1. BaI2 [Fm-3m, cubic]: DFT (r2SCAN) volume 48 Å³/atom [expt.: BaI2 (Pnma): volume = 42.18 Å³/atom (diffraction)]
2. CuZn2Zr [Fm-3m, cubic]: DFT (r2SCAN) volume 15 Å³/atom
3. MgSn3 [Pm-3m]: DFT (r2SCAN) volume 26 Å³/atom
4. AcAl2LaO6 [P4/mmm, tetragonal]: hybrid DFT (HSE06) volume 11 Å³/atom
5. pyrochlore Y2Ti2O7 [Fd-3m]: HSEsol volume 11 Å³/atom [expt.: volume = 11.70 Å³/atom (293 K, diffraction)]
6. Cd3Cs2Te4 [Ibam, orthorhombic]: r2SCAN+rVV10 volume 38 Å³/atom [expt.: volume = 37.08 Å³/atom (diffraction)]
7. AlF12Mn2Na5 [P2_1/c, monoclinic]: r2SCAN+U volume 12 Å³/atom
8. FSiY [Cmcm, orthorhombic]: DFT (r2SCAN) volume 17 Å³/atom